Computed values

CoSiV [F-43m], (001)-plane biaxial strain: -1%
functional: SevenNet-l3i5 (machine-learned potential)
strain-induced change in total energy: 1.453 meV atom⁻¹
⟨σ∥⟩ (tension positive): -1.689 GPa

Na2MnSnTe4 [Cm]
functional: DFT-PBE
lattice constant a: 15.62 Å
b: 4.205 Å
lattice constant c: 7.287 Å
mass per unit volume: 5.111 g/cm3
nearest-neighbor distance averaged over all atoms: 2.948 Å
lattice angle β of the conventional cell: 97.82 °

In4SbAs3 [P-43m]
functional: DFT-PBEsol
isotropic shear modulus μ (Hill approximation): 24.09 GPa
Hill Young's modulus EH: 62.56 GPa
elastic tensor component C11: 73.00 GPa
elastic tensor component C12: 41.19 GPa
elastic tensor component C44: 31.81 GPa
ν_VRH: 0.299

TiGa8 [I4/mmm]
functional: DFT-PBE
atomic volume: 17.6 Å³ per atom

β-silicon nitride
functional: DFT-PBE
lowest optical-branch frequency at the BZ center (negative for an imaginary mode): 176.8 cm⁻¹
average high-frequency dielectric constant: 4.267
mean long-wavelength refractive index: 2.066
signed birefringence (nε − nω): 0.020
measured: electronic permittivity 4, refractive index 2.05 (β, at 589 nm, least principal value, depends strongly on additives or impurities)

MoS3SeV [P3m1], using the NbMoS3Se cell parameters
functional: r2SCAN+rVV10
density of electronic states g(E) within roughly 0.2 eV on either side of the Fermi level: 0.093 states/eV per atom
spin polarisation near the Fermi level: -45.87 %
maximum site-projected spin moment: 1.041 μB

BCoRu [Fmmm], using the FeCoB cell parameters
functional: DFT-PBE
nearest-neighbor distance averaged over all atoms: 2.137 Å
Ru-site bond length averaged over the 15 nearest neighbours: 2.483 Å

Ta3Ga2 [P4/mbm]
functional: DFT-r2SCAN
atomic volume: 16.5 Å³ per atom

Cr3O8W [Cmmm], (001)-plane biaxial strain: +1.6%
functional: DFT-PBEsol
remark: doubtful
strain-induced change in total energy: 5.962 meV atom⁻¹

BBa3O3P [P6_3/mmc], (0001)-plane biaxial strain: +2%
functional: HSE06@PBE
calculated minimum vertical band gap: 2.430 eV

CoO6PtSr3 [Cc]
functional: PBE+U
maximum site-projected spin moment: 2.690 μB

AsB2Sb [R3m]
functional: LAK
calculated bandgap energy: 1.15 eV